Benchmark for CsHgAsSe3 (P21/c)

Volume. Calculations give 31.91 Å³/atom with r²SCAN+rVV10. Measurements give 31.83 Å³/atom (296 K, diffraction).